DFT results

With PET-MAD-S 1.6 (machine-learned potential), we obtain for hR24-tungsten triboride (space group R-3m, rhombohedral) a formation enthalpy of -0.33 eV/atom.

Calculations on ScLiS2 (space group R-3m, rhombohedral) with HISS+SOC yield a calculated direct gap E_g,dir of 4.220 eV.

Calculations on B5P2AsBi2 (space group C2, monoclinic) with DFT (r2SCAN) yield a static dielectric constant κ of 12.5.

Calculations on Sc3VO4Cl4 (space group Fmm2, orthorhombic) with r²SCAN+D3(BJ)-ATM yield a formation enthalpy of -3.04 eV/atom.

Calculations on KAg2PO3S (space group Cm, monoclinic) with r²SCAN+D3(BJ) yield a calculated direct gap E_g,dir of 2.165 eV.

Calculations on Ca5MgSSe5 (space group Cm, monoclinic) with HLE17 yield a hole effective mass m_h* harmonically averaged over directions of 0.540 m_0.

With DFT (r2SCAN), we obtain for NiCuAl (space group Cmcm, orthorhombic) ((010) in-plane biaxial strain of +2.4%, no out-of-plane cell relaxation) a wavenumber of the lowest-lying optical phonon at the Brillouin zone centre (negative if imaginary) of 74.44 1/cm.

With MACE-MPA-0 (machine-learned potential), we obtain for BaLaTe2 (space group R-3m, rhombohedral) a cell volume per atom of 38.1 Å3/atom.

Calculations on Ga3P2Bi (space group P3m1, trigonal) with DFT (r2SCAN) (remark: metallic, and in good metals electrons carry most of the heat; the lattice part leaves out scattering by electrons, so may be too high) yield a wavenumber of the lowest-lying optical phonon at the Brillouin zone centre (negative if imaginary) of 39.07 1/cm, an average κ_L at 300 K of 9.605 W/(m K), a κ_L (⊥ c, 300 K) of 11.62 W/(m K) and an orientation-averaged phonon thermal conductivity at 300 K for isotopically pure material of 9.741 W/(m K).

With PET-OMat-S (machine-learned potential), we obtain for Sr2AuAs (space group Fm-3m, cubic) (same cell size and shape as Ba2AuAs) (remark: without LO-TO splitting) a highest-frequency Γ mode without LO–TO splitting of 97 1/cm.

With hybrid DFT (HSE06), we obtain for ZnSiN2 (space group R3m) (at 6 GPa) a calculated direct gap E_g,dir of 2.187 eV.

Calculations on NbPt2SSe5 (space group P3m1, trigonal) with MS0 (remark: doubtful: it includes the strain energy of another functional's geometry) yield a formation enthalpy of -0.51 eV/atom.

With DFT (PBEsol), we obtain for SrAl2Sb2 (space group R-3m, rhombohedral) a formation enthalpy of -0.42 eV/atom.

Calculations on Zn3InAlSe3S3 (space group P1, triclinic) with r²SCAN+D4 (remark: doubtful: it includes the strain energy of another functional's geometry) yield a formation enthalpy of -0.93 eV/atom.

Calculations on Au5SiSb (space group P4/mmm, tetragonal) with hybrid DFT (HSE06) yield a calculated VBM–CBM gap of 0.00 eV.

Calculations on Be2Pb2BiSb3 (space group C2, monoclinic) with DFT (PBEsol) yield a calculated VBM–CBM gap of 0.00 eV.

With optPBE-vdW, we obtain for BaRhAsO6 (space group P312, trigonal) (same cell size and shape as BaRhSbO6) a wavenumber of the lowest-lying optical phonon at the Brillouin zone centre (negative if imaginary) of 78.33 1/cm.

With DFT (r2SCAN), we obtain for BeAg2SnSe4 (space group I-4, tetragonal) an electron effective mass of 0.12 m_0.

Calculations on CoFCl (space group P21/m, monoclinic) with BEEF-vdW yield a cell volume per atom of 18.4 Å3/atom.

Calculations on Al7P6As (space group R3m, rhombohedral) with DFT (r2SCAN) yield a formation enthalpy of -0.73 eV/atom.

With hybrid DFT (HSE06), we obtain for cubic zirconium trialuminide (P = 6 GPa) a density of states within about 0.2 eV of the Fermi energy of 0.438 states/eV per atom and an avg. Fermi velocity v_F of 7.390 10⁵ m/s.

Calculations on Ca2Pt3Si (space group R-3m, rhombohedral) with DFT (r2SCAN) yield a ρ_0λ along c of 8.343 10⁻¹⁶ Ω m².

With revTPSS, we obtain for Ge5C (space group Imm2) a density of states within about 0.4 eV of the Fermi energy of 0.080 states/eV per atom.

Calculations on Ti4CoNi7 (space group P2/m) with PET-OMat-S (machine-learned potential) yield an arithmetic mean of the Voigt and Reuss shear moduli of 90.39 GPa, a Young's modulus (Voigt–Reuss–Hill average) of 233.4 GPa, a frequency of the highest optical mode at Γ in the computed cell of 408.0 1/cm, a Hill-averaged Poisson ratio of 0.291, a polycrystalline longitudinal sound velocity of 6.455 km s⁻¹ and a polycrystalline transverse sound velocity of 3.504 km s⁻¹.

Calculations on MgCd2Bi2 (space group P-3m1, trigonal) with WC yield a density of states within about 0.2 eV of the Fermi energy of 0.279 states/eV per atom, an arithmetic mean of the Voigt and Reuss shear moduli of 6.08 GPa, a Young's modulus (Voigt–Reuss–Hill average) of 17.44 GPa, an elastic stiffness c11 of 52.97 GPa, an elastic stiffness c12 of 49.73 GPa and an elastic stiffness c13 of 32.17 GPa.

With DFT-LDA, we obtain for Be2AsN3 (space group Cmc21, orthorhombic) a cell volume per atom of 8.4 Å3/atom.

With DFT (r2SCAN), we obtain for In2NP (space group P3m1, trigonal) (P = 0.5 GPa) a lattice constant a of 3.838 Å, a cell parameter along the c axis of 19.02 Å, a D_calc of 5.639 g/cm3, a mean NN distance of 2.284 Å, a min. N–1NN distance of 2.153 Å and a maximum first-shell bond length around nitrogen of 2.288 Å.

With PET-OMat-S (machine-learned potential), we obtain for Zr2Co3Al (space group R-3m, rhombohedral) a cell volume per atom of 14.4 Å3/atom.

With r²SCAN+D3(BJ), we obtain for Ba2CaV2O8 (space group R-3m, rhombohedral) an electron effective mass of 1.98 m_0.

Calculations on ZrP (zirconium monophosphide) (space group R3m, rhombohedral) with AM05 yield a cell volume per atom of 18.1 Å3/atom. Measurements on ZrP (Fm-3m) find a volume of 18.30 Å³/atom (diffraction).

Calculations on V2Fe3Al (space group P4/mmm, tetragonal) with AM05 yield a density of states within about 0.4 eV of the Fermi energy of 0.923 states/eV per atom, an electron spin polarization in an energy window around E_F of 29.00 % and a largest local spin magnetic moment μ_spin of 0.831 μ_B.

With DFT (PBEsol), we obtain for NaYSeTe (space group I212121, orthorhombic) ((001)-plane biaxial strain: -0.8%) (remark: doubtful: it relaxed to a cell whose proportions differ from the given one's by over 8%) a wavenumber of the lowest-lying optical phonon at the Brillouin zone centre (negative if imaginary) of 49.81 1/cm, an average high-frequency dielectric constant of 6.205 and a long-wavelength index of refraction (isotropic average) of 2.491.